Within HSE06+D3(BJ), C5H4N2O2 (P21/m) (at 1 GPa) is found to have a mean atomic volume of 9.3 Å³ per atom. When C5H4N2O2 (P21/m) at ambient pressure is measured, the volume is 10.17 Å³/atom (293 K, diffraction).
NiCu6 (C2/m) (+0.75% uniaxial strain along [010]) was studied in GFN1-xTB (tight binding), where its mean atomic volume equals 13.7 Å³ per atom.
MgCdZn4O6 (Cm) was studied in r²SCAN, where its mean atomic volume equals 12.5 Å³ per atom.
Within SOGGA11, Ta3Ir2 (P4/mmm) is found to have a mean atomic volume of 16.8 Å³ per atom.
Within PET-OMat-S (machine-learned potential), Cu2ZnZrSe4 (C2) is found to have a mean atomic volume of 23.6 Å³ per atom.
CuGaSeS (P-4) was studied in GGA-PBEsol, where its mean atomic volume equals 19.9 Å³ per atom.
CrIrTe (Cmcm) was studied in LDA, where its mean atomic volume equals 18.9 Å³ per atom.
Within PET-MAD-S 1.6 (machine-learned potential), SrZrN2 (I-42d) is found to have a mean atomic volume of 17.7 Å³ per atom.
Cs2TaOBr5 (I4mm) was studied in HSE, where its mean atomic volume equals 36.3 Å³ per atom.
ordered Si0.5Ge0.5O2 (I-4) was studied in r²SCAN, where its mean atomic volume equals 15.3 Å³ per atom.
BiF3 (P63/mmc) (at 7.5 GPa) was studied in GGA-PBEsol, where its mean atomic volume equals 12.2 Å³ per atom. In experiments on BiF3 (Fm-3m) at ambient pressure, the volume is 12.09 Å³/atom (295 K, diffraction).
C4H4TlI3N2 (P-1) (+1.5% uniaxial strain along [010]) was studied in r2SCAN+D3(BJ), where its mean atomic volume equals 20.9 Å³ per atom.